Calculated properties

magnesium metasilicate (MgSiO3) (No. 155) was studied in evGW@r2SCAN, where its calculated lowest direct bandgap equals 9.203 eV. As measured, MgSiO3 (enstatite, Pbca) has a band gap of 8.8 eV (300 K, normal-incidence specular reflectance).
Within PBEsol, ordered Mg0.75Hg0.25O (No. 65) is found to have a calculated lowest direct bandgap of 1.054 eV.
Within HSE06, Pb3Zn2S2Se3 (No. 160) (cell parameters taken from Pb3Sn2S2Se3) is found to have a calculated lowest direct bandgap of 1.027 eV.
ordered Sc0.4In0.4Al0.2N (No. 166) (at 1.5 GPa) was studied in SOGGA, where its calculated lowest direct bandgap equals 1.876 eV.
ZrSi2C3 (No. 44) was studied in B3LYP, where its calculated lowest direct bandgap equals 1.722 eV.
Within TPSS, ScGa2AlN4 (Cmmm) (+2% biaxial strain in the (010) plane) is found to have a calculated lowest direct bandgap of 0.455 eV.
Within B1WC, GeCu2O4 (No. 15) (uniaxially strained by +2.4% along [100]) is found to have a calculated lowest direct bandgap of 3.004 eV and a largest single-site spin moment (m_max) of 0.692 μ_B. As measured, GeCu2O4 (I41/amd) has an ordered moment of 0.89 μB (for Cu, roughly, at 2 K, by neutron diffraction, on a powder).
ordered BeSn0.5Ge0.5As2 (No. 82) (-1% equibiaxial strain in (001)) was studied in RS-DDH, where its calculated lowest direct bandgap equals 1.467 eV.
CsLaIn2I6 (No. 146) was studied in HSE06, where its calculated lowest direct bandgap equals 3.103 eV.
Within HISS, Sn2PtS3Se3 (No. 156) (uniaxially strained by -1.2% along [0001]) is found to have a calculated lowest direct bandgap of 2.131 eV.
ε-FeSi (P213) was studied in HSE06, where its calculated lowest direct bandgap equals 1.523 eV. Measurements on FeSi (P213) find a smallest direct gap of 0.08 eV (single crystal, 4.2 K, infrared reflectivity and THz spectroscopy).
In2Ga2BAs5 (I-4m2) was studied in HISS, where its calculated lowest direct bandgap equals 0.999 eV and its reciprocal of the direction-averaged inverse hole effective mass equals 0.147 m_e.
ordered In0.5Ga0.5N (No. 31) was studied in HSE06, where its calculated lowest direct bandgap equals 1.539 eV. As measured, In0.5Ga0.5N (alloy, wurtzite, P63mc) has a band gap of 1.75 eV (film, 295 K, optical absorption).
Within LC-ωPBE, LiPbIrH6 (No. 216) is found to have a calculated lowest direct bandgap of 7.468 eV.
ordered Mg0.5Zn0.5SiSb1.5P0.5 (No. 1) was studied in HSE06, where its calculated lowest direct bandgap equals 1.337 eV.
Within HSE06, rutile plumbic oxide (uniaxially strained by -0.75% along [100]) is found to have a calculated lowest direct bandgap of 0.481 eV, a ΔE vs. the undeformed cell of 0.160 meV/atom and a σ (uniaxial, tension positive) of -0.509 GPa.